r2SCAN gives Ba2SrScO6 in Fm-3m (at 4 GPa) a lattice parameter along the a axis of 8.648 Å, a ρ of 5.168 g/cm^3, a mean NN distance of 2.262 Å, a shortest center-to-vertex distance in the Sc coordination polyhedron of 2.029 Å, a d_max from Sc to its first coordination shell of 2.029 Å and a relative volume change of -4.706 %.
PET-OMat-S (machine-learned potential) predicts that LaFeNb2O7Br in P4/mmm, No. 123 has a lowest zone-centre optic mode frequency (negative when imaginary) of -169.5 cm^-1.
r2SCAN gives Ge5Si4C3 in Pm, No. 6 a volume of 16.3 A^3/atom.
HSE06@PBE gives tetragonal CsAuBr3 perovskite in I4/mmm a computed E_gap of 1.05 eV. As measured, it has a band gap of 1.6 eV (optical measurement).
PET-OMat-S (machine-learned potential) gives In4B3N6P in R3m, No. 160 (remark: without LO-TO splitting) a highest phonon wavenumber at q = 0 (without LO–TO splitting) of 1199 cm^-1.
PET-OMat-S (machine-learned potential) gives Fe4Rh in I4/m, No. 87 a lowest zone-centre optic mode frequency (negative when imaginary) of 171.3 cm^-1.
PBEsol gives α-PbO2-type SnO2 ((100) biaxial strain, ε = -3%) a conduction-band effective mass of 0.18 m_e. In experiments on unstrained SnO2 (P42/mnm), the electron mass is 0.3 m_e (density-of-states).
r2SCAN predicts that Pb3Be4S3Te4 in R3m, No. 160 has a volume of 26.7 A^3/atom.
HSE06+D3 predicts that OsO4 in I-42m, No. 121 (under 4 GPa pressure) has a relative volume change of -21.20 %.
rVV10 gives C10H6Cl2N2S2 in P-1 (at 3 GPa) (remark: without LO-TO splitting) a highest phonon wavenumber at q = 0 (without LO–TO splitting) of 3181 cm^-1.
LDA predicts that In2Ga2PSb3 in R-3m, No. 166 has a volume of 22.9 A^3/atom.
PBEsol gives In7Te in Fm-3m, No. 225 (+0.8% uniaxial deformation along [111]) (remark: doubtful: the k-mesh, or the interpolation on it, may be too coarse) a density of states N(E) averaged over approximately EF ± 0.2 eV of 0.381 states/eV per atom, an E_strain of 0.351 meV atom⁻¹ and a σ (uniaxial, tension positive) of 0.512 GPa.
r2SCAN predicts that TiIr in P4/mmm (-1.6% uniaxial strain along [001]) has a density of states N(E) averaged over approximately EF ± 0.2 eV of 0.891 states/eV per atom, a mean magnitude of the group velocity on the Fermi surface of 4.393 10⁵ m/s and a σ (uniaxial, tension positive) of -3.530 GPa.
rVV10 gives C4Se6 in P21/c (at 1 GPa) a d_max from C to its first coordination shell of 1.902 Å and a relative volume change of -5.178 %.
TPSS predicts that Hf4InC2Sb in P-6m2, No. 187 (under 7.5 GPa pressure) (remark: doubtful: the average over energy may be far from the value at the Fermi level itself, and can even change the other way) has a density of states N(E) averaged over approximately EF ± 0.2 eV of 0.324 states/eV per atom.
rVV10 gives C4H4I2ZnN2 in C2/c, No. 15 a conduction-band effective mass of 1.43 m_e.